First-principles data

DFT-r2SCAN run on NaScTiPbO6 [R3] finished: mass per unit volume = 5.759 g/cm³, average nearest-neighbor distance = 2.013 Å, cell parameter a = 5.364 Å, lattice constant c = 14.54 Å, average bond length from Pb to its 6 closest atoms = 2.193 Å, average bond length from Ti to its 6 closest atoms = 1.993 Å
DFT-PBEsol run on cubic perovskite CsYbCl3 [Pm-3m, #221], +2.4% uniaxial strain along [110] finished: mass per unit volume = 4.577 g/cm³, avg. transverse strain εT = -0.715 %
DFT-r2SCAN run on TiTa2C3 [Immm] finished: mass per unit volume = 11.42 g/cm³, average nearest-neighbor distance = 2.198 Å, cell parameter a = 3.128 Å, unit-cell parameter b = 4.421 Å, lattice constant c = 9.377 Å, mean distance d_avg of the 6 nearest atoms from the Ti site = 2.202 Å
DFT-r2SCAN run on InGa2B2Sb5 [R3m, #160] finished: mass per unit volume = 5.736 g/cm³, average nearest-neighbor distance = 2.457 Å, cell parameter a = 4.140 Å, lattice constant c = 51.78 Å, average first-shell bond length around the Sb site = 2.500 Å
DFT-PBEsol run on Ra2YSbO6 [Fm-3m, #225] finished: mass per unit volume = 8.266 g/cm³, average nearest-neighbor distance = 2.230 Å, cell parameter a = 8.479 Å, mean distance d_avg of the 6 nearest atoms from the Sb site = 2.010 Å
DFT-PBEsol run on Mg2Ag4Si2Se5S3 [P1, #1] finished: mass per unit volume = 4.626 g/cm³, average nearest-neighbor distance = 2.317 Å, cell parameter a = 6.691 Å, unit-cell parameter b = 7.064 Å, lattice constant c = 7.803 Å, mean Se NN distance = 2.286 Å
DFT-r2SCAN run on La2AgAuO6 [Pm, #6] finished: mass per unit volume = 7.471 g/cm³, average nearest-neighbor distance = 2.079 Å, cell parameter a = 4.022 Å, unit-cell parameter b = 5.704 Å, lattice constant c = 6.873 Å, conventional unit cell angle β = 106.9 °
DFT-r2SCAN run on ordered Sn0.25Si0.75 [P-3m1, #164] finished: mass per unit volume = 3.586 g/cm³, average nearest-neighbor distance = 2.421 Å, cell parameter a = 4.027 Å, lattice constant c = 13.39 Å, mean distance d_avg of the 4 nearest atoms from the Sn site = 2.549 Å
DFT-PBEsol run on NaSrP [P-62m] finished: mass per unit volume = 3.162 g/cm³, average nearest-neighbor distance = 2.990 Å, cell parameter a = 7.607 Å, lattice constant c = 4.451 Å, mean distance d_avg of the 15 nearest atoms from the Sr site = 3.519 Å
DFT-r2SCAN run on Pb9Te2Se [C2/m] finished: mass per unit volume = 9.319 g/cm³, average nearest-neighbor distance = 3.099 Å, cell parameter a = 7.348 Å, unit-cell parameter b = 12.46 Å, lattice constant c = 8.838 Å, conventional unit cell angle β = 104.5 °
DFT-r2SCAN run on Ra2ZrSnO6 [Fm-3m, #225], -1% biaxial strain in the (001) plane finished: mass per unit volume = 8.547 g/cm³, average nearest-neighbor distance = 2.258 Å, shortest Ra–neighbor distance in the first coordination shell = 2.947 Å, first-shell Ra bond distance (max.) = 2.972 Å, out-of-plane strain normal to (001) = 0.699 %
DFT-HSE06 run on scheelite-type YVO4 [I41/a] finished: mass per unit volume = 4.799 g/cm³, average nearest-neighbor distance = 1.819 Å, cell parameter a = 5.018 Å, lattice constant c = 11.20 Å, average bond length from V to its 4 closest atoms = 1.712 Å; vs measured: a = 5.032, c = 11.233 Å (powder, synchrotron X-ray diffraction); YVO4 (I41/amd): density = 4.22 g/cm³ (298 K)